DFT results

Boltzmann equation in r2SCAN+rVV10 run on orthorhombic Bi2Se3 finished: coherence fraction κC/(κP + κC) at room temperature from r2SCAN BTE calculations = 18.15 %, mean phonon Γ/ω at room temperature (r2SCAN BTE) = 3.76 %, average lattice thermal conductivity at room temperature from the Boltzmann transport equation with r2SCAN = 0.91 W m-1 K-1 [experimental value: Bi2Se3 (R-3m): thermal conductivity = 1.8 W/(m K) (300 K, less the electrons' part)]
Boltzmann equation in r2SCAN run on MgCaSiO4 olivine finished: coherence fraction κC/(κP + κC) at room temperature from r2SCAN BTE calculations = 6.22 %, max-to-min anisotropy ratio of the phonon thermal conductivity at room temperature from r²SCAN BTE calculations = 1.52, worst-direction phonon thermal conductivity kph at room temperature (Boltzmann transport, r2SCAN) = 5.09 W m-1 K-1, mean relative phonon linewidth at room temperature (r2SCAN) = 1.5 %, average lattice thermal conductivity at room temperature from the Boltzmann transport equation with r2SCAN = 6.84 W m-1 K-1 [experimental value: thermal conductivity = 3.31 W/(m K) (polycrystal, 98.3% dense, 308 K, steady state on a machined disk)]
Boltzmann equation in r2SCAN run on Mo3Zn3N (Fd-3m) finished: coherence fraction κC/(κP + κC) at room temperature from r2SCAN BTE calculations = 4.54 %, mean phonon Γ/ω at room temperature (r2SCAN BTE) = 0.44 %
Boltzmann equation in r2SCAN run on BaNb2O11P2 (R-3c, no. 167) finished: coherence fraction κC/(κP + κC) at room temperature from r2SCAN BTE calculations = 32.17 %, κL,max/κL,min (r2SCAN, 300 K) = 1.43, lattice thermal conductivity along the least conductive direction at room temperature (r2SCAN) = 1.19 W m-1 K-1, mean relative phonon linewidth at room temperature (r2SCAN) = 3.7 %, average lattice thermal conductivity at room temperature from the Boltzmann transport equation with r2SCAN = 1.53 W m-1 K-1
Boltzmann equation in r2SCAN run on Sn2Mg2As3P (C2, no. 5) finished: coherence fraction κC/(κP + κC) at room temperature from r2SCAN BTE calculations = 0.48 %, max-to-min anisotropy ratio of the phonon thermal conductivity at room temperature from r²SCAN BTE calculations = 1.18, worst-direction phonon thermal conductivity kph at room temperature (Boltzmann transport, r2SCAN) = 11.92 W m-1 K-1, mean phonon Γ/ω at room temperature (r2SCAN BTE) = 0.82 %, average lattice thermal conductivity at room temperature from the Boltzmann transport equation with r2SCAN = 12.76 W m-1 K-1, mean phonon thermal conductivity κph at room temperature and 20 nm grain size calculated with the r2SCAN functional = 2.35 W m-1 K-1
Boltzmann equation in r2SCAN run on orthorhombic MgSiN2 finished: coherence fraction κC/(κP + κC) at room temperature from r2SCAN BTE calculations = 0.53 %, max-to-min anisotropy ratio of the phonon thermal conductivity at room temperature from r²SCAN BTE calculations = 1.13, worst-direction phonon thermal conductivity kph at room temperature (Boltzmann transport, r2SCAN) = 53.65 W m-1 K-1, mean relative phonon linewidth at room temperature (r2SCAN) = 0.4 %, average lattice thermal conductivity at room temperature from the Boltzmann transport equation with r2SCAN = 58.30 W m-1 K-1 [experimental value: thermal conductivity = 23 W/(m K) (ceramic, 300 K)]
Boltzmann equation in r2SCAN run on orthorhombic Ca2Si (Pnma) finished: coherence fraction κC/(κP + κC) at room temperature from r2SCAN BTE calculations = 11.76 %, max-to-min anisotropy ratio of the phonon thermal conductivity at room temperature from r²SCAN BTE calculations = 1.14, worst-direction phonon thermal conductivity kph at room temperature (Boltzmann transport, r2SCAN) = 2.22 W m-1 K-1, mean phonon Γ/ω at room temperature (r2SCAN BTE) = 2.15 %, Tr(κL)/3 (r2SCAN, T = 300 K) = 2.42 W m-1 K-1
Boltzmann equation in r2SCAN run on Fe2Ca2N3 (C2/m, no. 12) finished: coherence fraction κC/(κP + κC) at room temperature from r2SCAN BTE calculations = 3.35 %
Boltzmann equation in r2SCAN run on SnAl2ZnP4 (I-42m, no. 121) finished: coherence fraction κC/(κP + κC) at room temperature from r2SCAN BTE calculations = 0.31 %, max-to-min anisotropy ratio of the phonon thermal conductivity at room temperature from r²SCAN BTE calculations = 1.34, worst-direction phonon thermal conductivity kph at room temperature (Boltzmann transport, r2SCAN) = 27.85 W m-1 K-1, mean phonon Γ/ω at room temperature (r2SCAN BTE) = 0.59 %, average lattice thermal conductivity at room temperature from the Boltzmann transport equation with r2SCAN = 34.12 W m-1 K-1, mean phonon thermal conductivity κph at room temperature and 20 nm grain size calculated with the r2SCAN functional = 4.99 W m-1 K-1
Boltzmann equation in r2SCAN run on PtTe (P4_2/mmc, no. 131) finished: coherence fraction κC/(κP + κC) at room temperature from r2SCAN BTE calculations = 0.37 %, mean phonon Γ/ω at room temperature (r2SCAN BTE) = 0.49 %
Boltzmann equation in r2SCAN run on Cu4GeO4 (P42/n) finished: coherence fraction κC/(κP + κC) at room temperature from r2SCAN BTE calculations = 15.29 %, max-to-min anisotropy ratio of the phonon thermal conductivity at room temperature from r²SCAN BTE calculations = 1.36, worst-direction phonon thermal conductivity kph at room temperature (Boltzmann transport, r2SCAN) = 1.73 W m-1 K-1, mean phonon Γ/ω at room temperature (r2SCAN BTE) = 3.30 %, average lattice thermal conductivity at room temperature from the Boltzmann transport equation with r2SCAN = 2.14 W m-1 K-1
Boltzmann equation in r2SCAN run on Ga6Ba5O14 (Cmc2_1, no. 36) finished: coherence fraction κC/(κP + κC) at room temperature from r2SCAN BTE calculations = 23.04 %, mean relative phonon linewidth at room temperature (r2SCAN) = 2.5 %
Boltzmann equation in r2SCAN run on Zn2CaO3 (Cmc2_1, no. 36) finished: coherence fraction κC/(κP + κC) at room temperature from r2SCAN BTE calculations = 4.11 %, max-to-min anisotropy ratio of the phonon thermal conductivity at room temperature from r²SCAN BTE calculations = 1.48, worst-direction phonon thermal conductivity kph at room temperature (Boltzmann transport, r2SCAN) = 7.25 W m-1 K-1, mean phonon Γ/ω at room temperature (r2SCAN BTE) = 2.09 %, Tr(κL)/3 (r2SCAN, T = 300 K) = 8.86 W m-1 K-1
Boltzmann equation in r2SCAN+rVV10 run on SnGeSe2 (Pmc2_1, no. 26) finished: coherence fraction κC/(κP + κC) at room temperature from r2SCAN BTE calculations = 3.86 %, max-to-min anisotropy ratio of the phonon thermal conductivity at room temperature from r²SCAN BTE calculations = 3.27, worst-direction phonon thermal conductivity kph at room temperature (Boltzmann transport, r2SCAN) = 1.04 W m-1 K-1, mean phonon Γ/ω at room temperature (r2SCAN BTE) = 1.83 %, average lattice thermal conductivity at room temperature from the Boltzmann transport equation with r2SCAN = 1.97 W m-1 K-1
Boltzmann equation in r2SCAN run on BaLi2GeSe4 (I-42m, no. 121) finished: coherence fraction κC/(κP + κC) at room temperature from r2SCAN BTE calculations = 4.66 %, max-to-min anisotropy ratio of the phonon thermal conductivity at room temperature from r²SCAN BTE calculations = 1.15, lattice thermal conductivity along the least conductive direction at room temperature (r2SCAN) = 2.09 W m-1 K-1, mean phonon Γ/ω at room temperature (r2SCAN BTE) = 2.44 %, average lattice thermal conductivity at room temperature from the Boltzmann transport equation with r2SCAN = 2.31 W m-1 K-1
Boltzmann equation in r2SCAN run on SnHg2SiP4 (I-4, no. 82) finished: coherence fraction κC/(κP + κC) at room temperature from r2SCAN BTE calculations = 2.91 %, max-to-min anisotropy ratio of the phonon thermal conductivity at room temperature from r²SCAN BTE calculations = 1.18, worst-direction phonon thermal conductivity kph at room temperature (Boltzmann transport, r2SCAN) = 1.73 W m-1 K-1, mean relative phonon linewidth at room temperature (r2SCAN) = 1.4 %, Tr(κL)/3 (r2SCAN, T = 300 K) = 1.94 W m-1 K-1